crystal & symmetry & case & method & theoretical band gap [eV] & measured \\
\hline
ordered Hf$_{0.5}$Ti$_{0.5}$V$_{3}$ & #11 & 2 + 2 superlattice & HSE06 & 0.00 & - \\
InScTeSe & #6 & 2 + 2 superlattice & HSE06 & 0.86 & - \\
Mg2Cd2Hg2S4TeSe & Cm & 1 + 1 superlattice & vdW-DF-cx & 0.85 & - \\
ordered In$_{0.75}$Ga$_{0.25}$Te$_{0.25}$Se$_{0.25}$S$_{0.5}$ & #6 & 1 + 1 superlattice & MN12-SX & 1.40 & - \\
VTa$_{2}$ & #123 & - & LDA (VWN) & 0.00 & - \\
PNBrCl & #8 & 2 + 2 superlattice & DD-r2SCANH & 6.77 & - \\
ordered Sn$_{0.5}$Ge$_{0.5}$Te & - & nanosheet & mTASK & 1.02 & - \\
KO (potassium peroxide) & #64 & - & HSE06 & 4.09 & - \\
Cu$_{2}$NiCoLa$_{2}$Si$_{4}$ & #11 & 2 + 2 superlattice & PBEsol & 0.00 & - \\
VPdIr2Pt2 & C2/m & 1 + 1 superlattice & HISS+SOC & 0.00 & - \\
ordered TaSi$_{0.5}$Ge$_{1.5}$ & #38 & - & HISS & 0.00 & TaSi0.5Ge1.5 (alloy): band gap = 0 eV (metallic, no gap) \\
ordered Cu$_{2}$GeTe$_{0.5}$S$_{0.5}$Se$_{2}$ & #8 & 1 + 1 superlattice & HSE06 & 0.79 & - \\
2H-gold & - & - & HISS & 0.00 & Au (Fm-3m): band gap = 0 eV (a metal, no gap) \\
TlLiBr$_{4}$ & #12 & - & HSEsol & 2.00 & - \\
rock-salt vanadium mononitride & #225 & - & LAK & 0.00 & band gap = 0 eV (NaCl type, a metal, no gap) \\
AgHgAlGaO4 & P-6m2 & 2 + 2 superlattice & rMGGAC & 0.00 & - \\
TaTeS$_{3}$ & #40 & - & HSE12 & 0.00 & - \\
ordered CaHf$_{0.5}$Ti$_{0.5}$Sb$_{2}$ & #11 & 2 + 2 superlattice & HSE06 & 0.00 & - \\
Nb$_{2}$GaScO$_{8}$ & #3 & 1 + 1 superlattice & HSE06 & 4.68 & - \\
Cs2PdBiSb & Amm2 & 1 + 1 superlattice & PBE0 & 1.82 & - \\
SrAgBi & P63mc & - & TASK & 0.27 & - \\
PbSeS & #125 & 2 + 2 superlattice & vdW-DF2 & 0.00 & - \\
TaNbB3 & Amm2 & 1 + 1 superlattice & LAK & 0.00 & - \\
MgSnSeTe & #186 & - & AM05 & 0.84 & - \\